Crystal; Space group; System; Method; Remark; Result; observed
SrAu4Cd2; I4/mmm; -; r²SCAN; -; "electron–phonon mass-enhancement parameter λ 0.33; share of the total EPC constant due to the three lowest-frequency phonon branches 26 %; superconducting transition temperature 0.00 K; superconducting Tc from anisotropic theory 0.00 K; Sommerfeld constant γ including the electron-phonon factor (1 + λ) 5.7 mJ/(K² mol of formula units); Fermi-level density of states g(E_F) summed over spin 0.26 per eV per atom"; -
EuIrSi3; I4mm; -; r²SCAN; -; "average linear TEC at T = 1000 K 10.9 10⁻⁶/K; average linear TEC at T = 1300 K 11.0 10⁻⁶/K"; -
YMnTeO6; C2/c; temperature: 600 K; r2SCAN+U; -; "κ_L along a in a single 100 nm grain 3.5 W/(m K); phonon thermal conductivity in the b direction inside one 100 nm grain 3.6 W/(m K); κ_L along c in a single 100 nm grain 2.8 W/(m K)"; -
HfP2S6; Fdd2; -; r2SCAN and r2SCAN+rVV10; -; "electronic contribution to the dielectric constant 4.79; ionic dielectric constant ε_ion 2.79; n 2.19; refractive index anisotropy (Δn) 0.382; electronic zero-frequency reflectivity R(0) 0.139; α_e 31.3 Å³ per formula unit"; -
Pr4O4Se3; Amm2; temperature: 600 K; r²SCAN; -; "κ_L,a 2.8 W/(m K); b-axis lattice thermal conductivity 3.5 W/(m K); lattice part of the thermal conductivity along c 1.4 W/(m K)"; -
copper aluminum telluride; I-42d; -; r2SCAN+rVV10 and r2SCAN; -; "largest thickness-shear coupling k² 0.0 %; max. e31,f (clamped film) 0.03 C m⁻²; max. energy harvesting FoM 0 GPa"; -
B19 MoRh; -; temperature: 600 K; r²SCAN; -; "third-order force as a percentage of the second-order force for classical thermal displacements 19; percent 4-phonon contribution to τ⁻¹ of heat-carrying phonons 29; Wigner coherence term as a percentage of total κ_L 1"; -
ZnSiAsP; Cc; -; r²SCAN; -; "F_vib(50 K) 46 meV/atom; F_vib(100 K) 44 meV/atom; F_vib(200 K) 30 meV/atom; F_vib(298 K) 8 meV/atom; F_vib(600 K) -102 meV/atom; F_vib(1000 K) -305 meV/atom"; -
Zr2TiPd4Sb4; I-42m; -; r²SCAN; -; "rms thermal displacement of Zr atoms parallel to c at 298 K 0.071 angstrom; r.m.s. amplitude of thermal vibration of Zr transverse to the c-axis at T = 298 K 0.071 angstrom; rms thermal displacement of Ti atoms parallel to c at 298 K 0.076 angstrom; r.m.s. amplitude of thermal vibration of Ti transverse to the c-axis at T = 298 K 0.077 angstrom; rms thermal displacement of Pd atoms parallel to c at 298 K 0.079 angstrom; r.m.s. amplitude of thermal vibration of Pd transverse to the c-axis at T = 298 K 0.078 angstrom"; -
hafnium zirconate; P4/nbm; -; r²SCAN; has imaginary modes; "softest phonon mode frequency (negative if unstable) -140 cm^-1; high-frequency edge of the phonon DOS 758 cm^-1; highest LO phonon frequency at Γ 722 cm^-1"; -
wurtzite-derived Mg2SbN3; Cmc21; holes; r2SCAN + spin-orbit coupling; -; "Seebeck coefficient α for a doping density of 1e+18/cm³ at 300 K 572 μV K⁻¹; Seebeck coefficient α for a doping density of 1e+19/cm³ at 300 K 376 μV K⁻¹; Seebeck coefficient α for a doping density of 1e+20/cm³ at 300 K 191 μV K⁻¹; Seebeck coefficient α for a doping density of 1e+21/cm³ at 300 K 87 μV K⁻¹"; -
YbAgS2; I41/amd; -; r²SCAN; -; cell volume per atom 21 A^3/atom; volume = 21.16 Å³/atom (diffraction)